DFT results

## Zr8Pt2AgAu (I4/mmm), -2.4% biaxial strain in the (100) plane
DFT-PBEsol results
density of states N(E) averaged over approximately EF ± 0.4 eV: 0.666 states/eV per atom
ΔE vs. the undeformed cell: 13.18 meV atom⁻¹
avg. in-plane stress (+ = tension): -4.546 GPa

## MnTe (Cmc21)
optB88-vdW+U+SOC results
maximum site-projected spin moment: 4.487 Bohr magnetons
max. abs. orbital moment on a single atom: 0.018 Bohr magnetons
measured: MnTe (P63/mmc): ordered moment 4.62 μB (for Mn, at 2 K, by neutron diffraction, on a single crystal)

## Al3GaP2As2 (Amm2), uniaxial strain ∥ [100]: +1.6%
r²SCAN+D3(BJ) results
ΔE vs. the undeformed cell: 2.173 meV atom⁻¹
axial stress under uniaxial loading (tensile positive): 2.022 GPa

## hafnium vanadium titanium sulfide (HfVTi2S8) (P3m1)
DFT-HSE06 results
net spin moment: 0.08 μ_B/atom

## PbGe8Si3 (P3m1), strained +1.5% in shear between [1-100] and [11-20]
DFT-PBEsol results
minimum optical phonon frequency ω_min at the Γ point (imaginary modes negative): 29.67 1/cm

## kesterite copper zinc germanium sulfide
MS0 results
V/N: 18.5 A^3/atom

## LuScAu2O6 (P2/m), +4.5% biaxial strain in the (100) plane, other dimensions held
DFT-r2SCAN results
remark: without LO-TO splitting
highest phonon wavenumber at q = 0 (without LO–TO splitting): 695 1/cm

## calcium silver germanide (CaAgGe) (P63/mmc)
rev-vdW-DF2 results
calculated band gap Eg: 0.00 eV